DFT results

Q: What does DFT-PBEsol give for Ta8NbV5 [Pm]?
A: The electronic density of states near the Fermi level (within about 0.4 eV) is 1.454 states/eV per atom.

Q: What does r2SCAN+rVV10 give for ordered Zr0.25Ti0.75Se2 [R-3m, #166]?
A: The electronic density of states near the Fermi level (within about 0.4 eV) is 0.218 states/eV per atom.

Q: What does rVV10 give for AgSb2Br12 [P-1] (+2.4% biaxial strain in the (001) plane, other dimensions held)?
A: The electronic density of states near the Fermi level (within about 0.4 eV) is 0.644 states/eV per atom, the ΔE vs. the undeformed cell is 4.192 meV/atom and the mean biaxial stress (tension positive) is 0.843 GPa.

Q: What does DFT (LDA) give for FeO (iron monoxide) [P6_3/mmc, #194] (spins up-up-down)?
A: The electronic density of states near the Fermi level (within about 0.4 eV) is 1.106 states/eV per atom, the spin polarization ratio near the Fermi energy is -20.91 %, the largest local magnetic moment (spin contribution) is 3.232 μB and the ΔE vs. the FM-start solution is 66.04 meV per Fe atom.
When FeO (Fm-3m) is measured, the ordered moment is 4.03 μB (for Fe, for the composition Fe₀.₉₉O, at 8 K, by neutron diffraction, on a powder).